First-principles data

Experiment gives GeO2 (P42/mnm) a bulk modulus of 259 GPa (single crystal, ultrasonics). CHGNet 0.3.0 (machine-learned potential) predicts that rutile GeO2 (P42/mnm) has a bulk elastic modulus of 185 GPa.
Stillinger-Weber (force field) predicts that orthorhombic HgZn3Se2Te2 (Pmm2) (remark: without LO-TO splitting) has a highest-frequency Γ mode without LO–TO splitting of 308 cm^-1.